crystal; space group; system; functional; remark; result; expt.
Pt₃PdGeSi₃; Pm; substitutional Al impurity at the Si site (AlSi) (next to 2 Ge, 1 Pd and 5 Pt), 16.7% Al; PBEsol; -; electronic DOS in a window of about ±0.4 eV centered on the Fermi energy 0.240 states/eV per atom; -
hexagonal ReB₂; -; -; rSCAN; -; electronic DOS in a window of about ±0.4 eV centered on the Fermi energy 0.201 states/eV per atom; -
Ti₂Pt₃Se₁₀; P-3m1; -; LDA; -; electronic DOS in a window of about ±0.4 eV centered on the Fermi energy 0.313 states/eV per atom; -
Ti2GaAs3; P-6m2; neutral Ti-on-Ga antisite, 24-atom cell; PBE; -; electronic DOS in a window of about ±0.4 eV centered on the Fermi energy 0.706 states/eV per atom; -
Ba₂TiRuO₆; P4/mmm; -; PBE; doubtful; "electronic DOS in a window of about ±0.4 eV centered on the Fermi energy 0.361 states/eV per atom; maximum local spin moment 0.472 μB"; -
YNiAl; P-62m; neutral Ni on the Al site (NiAl), 27-atom cell; r2SCAN; -; electronic DOS in a window of about ±0.4 eV centered on the Fermi energy 0.690 states/eV per atom; -
ordered Ta₀.₅Nb₁.₅VN₃; P3m1; -; PBE; -; electronic DOS in a window of about ±0.4 eV centered on the Fermi energy 0.179 states/eV per atom; -
TiRhCu2Al8; P422; neutral O interstitial, 24-atom cell; LDA; -; electronic DOS in a window of about ±0.4 eV centered on the Fermi energy 0.424 states/eV per atom; -
beta-MoGe₂; -; substitutional W impurity at the Mo site (WMo), 1 in 9; PBE; -; electronic DOS in a window of about ±0.4 eV centered on the Fermi energy 0.272 states/eV per atom; -
HfZrTi2NbN5; Imm2; -; PBEsol; -; "electronic DOS in a window of about ±0.4 eV centered on the Fermi energy 0.400 states/eV per atom; energy of mixing ΔE_mix (reference states: HfTi₃NbN₅ and HfZr₃NbN₅, both in space group Imm2) 19.04 meV per atom"; -
TaW₂MoS₈; Pmm2; substitutional Nb impurity at the W site (NbW) (site 1 of 2), 25% Nb; optB86b-vdW; -; electronic DOS in a window of about ±0.4 eV centered on the Fermi energy 0.331 states/eV per atom; -
Cu₃Sn; P6₃/mmc; neutral Sn vacancy defect (VSn), 24-atom cell; r2SCAN; -; electronic DOS in a window of about ±0.4 eV centered on the Fermi energy 0.263 states/eV per atom; -
AlB2-type TiB₂; -; -; PBE; -; "electronic DOS in a window of about ±0.4 eV centered on the Fermi energy 0.135 states/eV per atom; polarization-averaged intraband plasma energy 3.557 eV; basal-plane Drude plasma energy ħω_p 3.660 eV; intraband plasma energy for polarisation parallel to the c axis 3.342 eV; ρ × λ (directional average) 23.16 10⁻¹⁶ Ω m²; (ρλ)_ab 21.08 10⁻¹⁶ Ω m²"; -
ThSiS; I4/mmm; substitutional Ge impurity at the Si site (GeSi), 1 in 10; PBEsol; doubtful; electronic DOS in a window of about ±0.4 eV centered on the Fermi energy 0.222 states/eV per atom; -
NbWSe2Te2; P3m1; In substituting for W, 1 in 4; PBE; -; electronic DOS in a window of about ±0.4 eV centered on the Fermi energy 0.682 states/eV per atom; -
CsGaRe₂O₆; P4/mmm; substitutional N impurity at the O site (NO) (4-fold site), 16.7% N; PBEsol; -; "electronic DOS in a window of about ±0.4 eV centered on the Fermi energy 0.475 states/eV per atom; maximum local spin moment 0.363 μB"; -
LiZrNbCu; Pmm2; neutral Zr on the Li site (ZrLi) (next to 2 Cu, 2 Li, 6 Nb and 1 Zr), 32-atom cell; r2SCAN; -; electronic DOS in a window of about ±0.4 eV centered on the Fermi energy 0.801 states/eV per atom; -
TiCrC₂; R-3m; neutral Ti on the Cr site (TiCr), 28-atom cell; r2SCAN+rVV10; -; electronic DOS in a window of about ±0.4 eV centered on the Fermi energy 0.480 states/eV per atom; -
LuHf₂Zr; P-6m2; -; PBE; -; electronic DOS in a window of about ±0.4 eV centered on the Fermi energy 0.933 states/eV per atom; -
ordered Zr₀.₅Ti₀.₅PtTe₄; P2/m; substitutional Bi impurity at the Te site (BiTe) (site 2 of 4), 12.5% Bi; LDA (VWN); -; electronic DOS in a window of about ±0.4 eV centered on the Fermi energy 0.507 states/eV per atom; -
CsCl-type MnHg; -; neutral Hg vacancy defect (VHg), 32-atom cell; r2SCAN; -; "electronic DOS in a window of about ±0.4 eV centered on the Fermi energy 0.477 states/eV per atom; total spin moment ms of the cell 0.001 μB; maximum local spin moment 4.262 μB"; -
Ta4NbMoC6; Cm; -; r2SCAN; -; electronic DOS in a window of about ±0.4 eV centered on the Fermi energy 0.325 states/eV per atom; -
TaSiC₂; P3m1; -; RPBE; -; electronic DOS in a window of about ±0.4 eV centered on the Fermi energy 0.253 states/eV per atom; -
V; Im-3m; -; PBEsol; -; "electronic DOS in a window of about ±0.4 eV centered on the Fermi energy 1.573 states/eV per atom; polarization-averaged intraband plasma energy 8.437 eV; ρ × λ (directional average) 3.361 10⁻¹⁶ Ω m²"; plasma energy = 4.9 eV (295 K, Drude fit)